formula  symmetry  system  theory  remark  volume per atom [Å³ per atom]  experimental value
bismuth titanium oxide (BiTiO<sub>3</sub>)  R3m, No. 160  -  r2SCAN  -  12.7  -
AlB2-type TiB<sub>2</sub>  -  -  CHGNet 0.3.0 (machine-learned potential)  -  8.6  volume = 8.55 Å³/atom (diffraction)
AuZnGaAs2  P2/m  -  LDA  -  18.8  -
ordered In<sub>0.75</sub>Al<sub>0.25</sub>As  Cc, No. 9  -  r2SCAN  -  26.9  -
WMoS2Te2  Pm  -  LDA  -  21.7  -
gold oxide (AuO<sub>2</sub>)  Cmcm, No. 63  biaxial ε<sub>∥</sub> = -1.5%, (001) plane  PBE+D3(BJ)  doubtful  13.4  -
VNi9Ga2  P4/mmm  -  PBE  -  11.3  -
β′-AgZn  Pm-3m  +1% biaxial strain in the (001) plane  PBE  -  16.1  unstrained AgZn (Pm-3m): volume = 15.72 Å³/atom (diffraction)